First-principles data

crystal & symmetry & system & method & remark & result & measured \\
\hline
tetragonal Hf4 P1 Si1 & P4/mcc & (101) surface plane, d$_{slab}$ = 8.1 Å & r2SCAN & - & density of states within about 0.2 eV of the Fermi level 0.615 states/eV per atom & - \\
cubic B1 Ce1 Pt3 & Pm-3m & - & r2SCAN & - & calculated band gap 0.00 eV & B1 Ce1 Pt3 (P4mm): band gap 0 eV (a metal, no gap) \\
hexagonal Cu1 Sb1 Yb1 & P6$_3$mc & (11-20) surface plane, d$_{slab}$ = 8.9 Å & rMS-RPBEl & doubtful: it includes the strain energy of another functional's geometry & surface energy 0.90 J/m2 & - \\
rhombohedral Ag1 Cr1 Te2 & R-3m & - & LDA & doubtful: it includes the strain energy of another functional's geometry & energy of formation 0.09 eV/atom & - \\